DFT results

L12 Pt$_{3}$Ti by DFT-HSE06 => mean Fermi speed 3.509 10⁵ m/s
wurtzite zinc monosulfide (P6$_{3}$mc) by PET-OMat-S+D3(BJ) (machine-learned potential) (remark: without LO-TO splitting) => highest-frequency Γ mode without LO–TO splitting 337 cm^-1; vs expt.: ZnS (F-43m): highest zone-centre phonon 277.5 cm⁻¹ (16 K, Raman scattering)
Al$_{2}$As$_{4}$BGa (P3m1) by DFT (LDA) => elastic stiffness constant C$_{44}$ 36.82 GPa, Voigt-Reuss-Hill Poisson ratio ν$_{VRH}$ 0.271, empirical Vickers hardness estimate 6.843 GPa, aggregate compressional wave velocity V$_{P}$ 5.674 km/s, polycrystalline transverse sound velocity 3.178 km/s, Debye temperature from elastic constants 387.4 K
Cs5CuO2Te (P4/mmm) by RS-DDH => calculated band-gap energy 2.88 eV